Simulation summary

PtNi2(010) surface (C2/m, no. 12), 5.5 Å film
functional: r2SCAN meta-GGA
work function: 5.1 eV

In5Ga3N8 (Pm, no. 6), P_N center (site 7 of 8), 1 in 16
functional: r2SCAN meta-GGA
lattice constant a: 5.973 Å
lattice constant b: 3.429 Å
lattice constant c: 11.26 Å
mean distance from the doped site to its 4 nearest neighbours: 2.335 Å
change in volume per atom: 3.646 %

Ta2CrRu (Fm-3m, no. 225), neutral Ru_Ta center, 32-atom cell, from the pure elements
functional: HSE06 hybrid DFT
remark: doubtful: it includes the strain energy of another functional's geometry
defect formation energy: 2.1 eV

Pd3Ni3AgAu2In6 (R3)
functional: r2SCAN-L
density of states within about 0.4 eV of the Fermi level: 0.482 states/eV per atom

BaGaAlSe4 (P4/nbm, no. 125)
functional: r2SCAN meta-GGA
volume: 29 Å³/atom

MoTe2 (P-6m2, no. 187)
functional: r2SCAN+rVV10
volume: 27 Å³/atom
experimental value: MoTe2 (P63/mmc): volume 24.96 Å³/atom (diffraction)

AgCu4(110) surface (I4/mmm, no. 139), 3.8 Å film
functional: HSE06 hybrid DFT
calculated band gap: 0.0 eV

IrPdNi4Ge4Si2 (I4mm, no. 107)
functional: r2SCAN meta-GGA
volume: 14 Å³/atom

Cd4TeSe2S (Pm)
functional: r2SCAN meta-GGA
density: 5.404 g/cm³
mean distance to the nearest neighbour: 2.627 Å
mean distance from S to its 4 nearest neighbours: 2.571 Å
mean distance from Te to its 4 nearest neighbours: 2.806 Å

Zr2NiAu3Al2 (P3m1, no. 156)
functional: HSE06 hybrid DFT
density of states within about 0.4 eV of the Fermi level: 0.362 states/eV per atom

Ti6Sn2O(111) surface (Fm-3m, no. 225), 9.5 Å film
functional: GGA-PBEsol
density of states within about 0.2 eV of the Fermi level: 1.386 states/eV per atom

MnNiCu2 (I4/mmm), (100) surface, 5.3 Å film
functional: r2SCAN meta-GGA
net moment: 1.2 μB/atom

Ta2AlC (R3m), (11-20) surface, 6.1 Å film
functional: HSE06 hybrid DFT
density of states within about 0.2 eV of the Fermi level: 0.352 states/eV per atom

Mn2FeSn (F-43m, no. 216)
functional: GGA-PBEsol
remark: doubtful
elastic constant C12: 126.1 GPa
elastic constant C44: 127.4 GPa
largest spin moment on one atom: 2.835 μB
Poisson's ratio (Hill average): 0.273
longitudinal speed of sound in a polycrystal: 5.407 km/s
transverse speed of sound in a polycrystal: 3.020 km/s

In2AlPAs2 (I-4m2), (100) surface, 4.2 Å film
functional: GGA-PBEsol
electron affinity: 3.7 eV

Ba2Mg2Sb2O (P63/mmc), neutral Sb vacancy, 42-atom cell, from the pure elements
functional: GGA-PBEsol
defect formation energy: 3.2 eV

Pb2Cd6Se4TeS3 (Fmm2, no. 42)
functional: WC
remark: doubtful
hole mass (harmonic mean over directions): 1.388 m_e

Sn3Si2 (Imma)
functional: SOGGA
volume: 28 Å³/atom

SnGe (R3m, no. 160), neutral V_Ge center (site 1 of 7), 42-atom cell
functional: HISS
density of states within about 0.4 eV of the Fermi level: 0.152 states/eV per atom

Cd6SSe5 (Cmmm, no. 65)
functional: r2SCAN meta-GGA
energy of formation: -0.7 eV/atom

Ga2Al3N5 (Imm2, no. 44), Cd_Al center (site 2 of 2), 1 in 15
functional: GGA-PBEsol
net spin moment of the cell: 0.938 μB
largest spin moment on one atom: 0.126 μB

Mo5B3 (Fmmm, no. 69)
functional: r2SCAN+SOC
density of states within about 0.4 eV of the Fermi level: 0.492 states/eV per atom

BaAu2GaAl (P4/nmm, no. 129)
functional: OFR2
remark: doubtful: it includes the strain energy of another functional's geometry
energy of formation: -0.6 eV/atom

ThNAt (P4/nmm, no. 129), 2D slab, 1 layer
functional: r2SCAN+rVV10
hole mass (harmonic mean over directions): 0.421 m_e